First-principles data

As measured, MnNi3 (Pm-3m) has a volume of 11.60 Å³/atom (diffraction). At the PET-OMat-S (machine-learned potential) level, Cu3Au-type MnNi3 shows a volume of 11.2 Å^3/atom.
According to GGA-PBE, monoclinic SnZn2O3 (Cm) has a volume of 14.6 Å^3/atom.